Calculated properties

PtCuAl3 (P3m1) | DFT-PBE | average volume per atom 15.8 Å³/atom
zinc blende BP, -0.75% equibiaxial strain in (110) | PET-OMAD-S (machine-learned potential) | average volume per atom 11.4 Å³/atom; vs experiment: unstrained BP (F-43m): volume 11.77 Å³/atom (diffraction)
PbAlGeH (No. 156) | DFT-PBEsol | average volume per atom 18.3 Å³/atom
Ti$_2$RuCu (No. 123) | DFT-PBEsol | average volume per atom 14.0 Å³/atom
B2 AlNi (Pm-3m) | DFT-PBEsol | average volume per atom 11.7 Å³/atom; vs experiment: volume 11.96 Å³/atom (diffraction)
SnGeO$_4$ (No. 109) | DFT-PBE | average volume per atom 11.2 Å³/atom
In2AlN3 (P-3m1) | PET-OMAD-S (machine-learned potential) | average volume per atom 11.1 Å³/atom
rock salt ScS | DFT (r2SCAN) | average volume per atom 17.7 Å³/atom; vs experiment: volume 17.23 Å³/atom (diffraction)
inverse perovskite Sc$_3$InC | DFT-PBEsol | average volume per atom 18.3 Å³/atom
NbC (No. 194) | DFT (LDA) | average volume per atom 11.0 Å³/atom; vs experiment: NbC (Fm-3m): volume 11.16 Å³/atom (diffraction)
AgAu$_3$ (No. 164) | DFT (r2SCAN) | average volume per atom 17.5 Å³/atom
alpha-Sn (Fd-3m), at 1 GPa | r2SCAN+rVV10 | average volume per atom 34.2 Å³/atom; vs experiment: Sn (Fd-3m) at ambient pressure: volume 34.19 Å³/atom (diffraction)